With PBEsol, we obtain for a sheet of Sn2Pt2S4Te3Se (+4.5% uniaxial strain along a shortest lattice vector) a transverse strain in the plane of -1.083 %.

With PBEsol, we obtain for C2Si5 (R3m) a density of 2.676 g/cm³, a mean distance to the nearest neighbour of 2.009 Å, a lattice constant a of 3.395 Å, a lattice constant c of 61.32 Å and a mean distance from the C site to its 4 nearest neighbours of 1.989 Å.

With PBE, we obtain for CdMnTe2 (cadmium manganese telluride) (I-42d, #122) (remark: not the ground state) a formation energy of -0.27 eV per atom.

Calculations on NiPt (Pm-3m) (at 1.5 GPa) with PBEsol yield a density of states within about 0.2 eV of the Fermi level of 1.646 states/eV per atom and a mean Fermi velocity of 3.220 10⁵ m/s.

Calculations on Na2Mn2CS (P4mm, #99) with LDA yield a density of states within about 0.2 eV of the Fermi level of 0.645 states/eV per atom, a spin polarisation near the Fermi level of -31.04 % and a largest spin moment on one atom of 1.127 μB.

Calculations on HfTaMoSi6 (hafnium tantalum molybdenum silicide) (P2, #3) with SCAN yield a density of states within about 0.2 eV of the Fermi level of 0.272 states/eV per atom.

Calculations on BaPbSn2O6 (barium lead tin oxide) (Amm2, #38) (-1.6% biaxial strain in the (001) plane) with rev-vdW-DF2 yield an energy relative to the unstrained cell of 7.234 meV/atom and a mean in-plane stress, positive in tension of -4.977 GPa.

With PBEsol, we obtain for Pb3ZrNb2O9 (lead zirconium niobium oxide) (P4/mmm, #123) a density of states within about 0.4 eV of the Fermi level of 0.298 states/eV per atom.

With HSE06, we obtain for Hf2ZrTiO8 (hafnium zirconium titanium oxide) (Cm, #8) a calculated smallest direct gap of 4.635 eV.

Calculations on TiBiAl2O6 (titanium bismuth aluminum oxide) (R3, #146) with PBEsol yield a volume of 10.3 Å³ per atom.

Calculations on copper (Fm-3m, #225) (at 16 GPa) with PET-OMat-S (machine-learned potential) yield a volume of 10.8 Å³ per atom. In the lab, Cu (Fm-3m) at ambient pressure shows a volume of 11.83 Å³/atom (diffraction).

With GFN1-xTB (tight binding), we obtain for carborundum (P63/mmc, #194) a calculated band gap of 2.01 eV. In experiments on SiC (6H, P63mc), the band gap is 3.03 eV (0 K, indirect).